Within PBE, Ti4Nb4C5 (No. 8) (+1.2% equibiaxial strain in (001)) is found to have a volume of 13.0 Å³/atom.
ScGaNb2O8 (No. 21) was studied in PET-OMat-S (machine-learned potential), where its volume equals 13.3 Å³/atom.
zirconium nitride iodide (No. 166) was studied in MACE-MPA-0+D3(BJ) (machine-learned potential), where its volume equals 20.8 Å³/atom.
Mg2PdAg (No. 123) (+2.4% equibiaxial strain in (110)) was studied in PET-OMat-S (machine-learned potential), where its volume equals 17.9 Å³/atom.
Within MACE-MPA-0 (machine-learned potential), LaGdV2O8 (No. 119) is found to have a volume of 15.0 Å³/atom.
Sn2PtS5Se (P3m1) (+1% uniaxial strain along [0001]) was studied in PBE+D3(BJ), where its volume equals 21.3 Å³/atom.
PbGe5C2 (P3m1) was studied in GFN1-xTB (tight binding), where its volume equals 19.4 Å³/atom.
Within PET-OMat-S (machine-learned potential), Ta3VO10 (No. 25) is found to have a volume of 12.5 Å³/atom.
BST 50/50 (No. 123) (uniaxial strain ε = +1.5% along [001]) was studied in PBE, where its volume equals 12.7 Å³/atom.
Al6PAs3Sb2 (Cm) (at 2 GPa) was studied in PET-OMAD-S (machine-learned potential), where its volume equals 23.6 Å³/atom.
HT-clinoenstatite magnesium metasilicate (uniaxial strain ε = -2% along [010]) was studied in PET-OMAD-S (machine-learned potential), where its volume equals 10.8 Å³/atom. In the lab, unstrained MgSiO3 (Pbca) shows a volume of 10.39 Å³/atom (diffraction).
Within PBEsol, ZrSi3O8 (P-4m2) (at 6 GPa) is found to have a volume of 19.1 Å³/atom.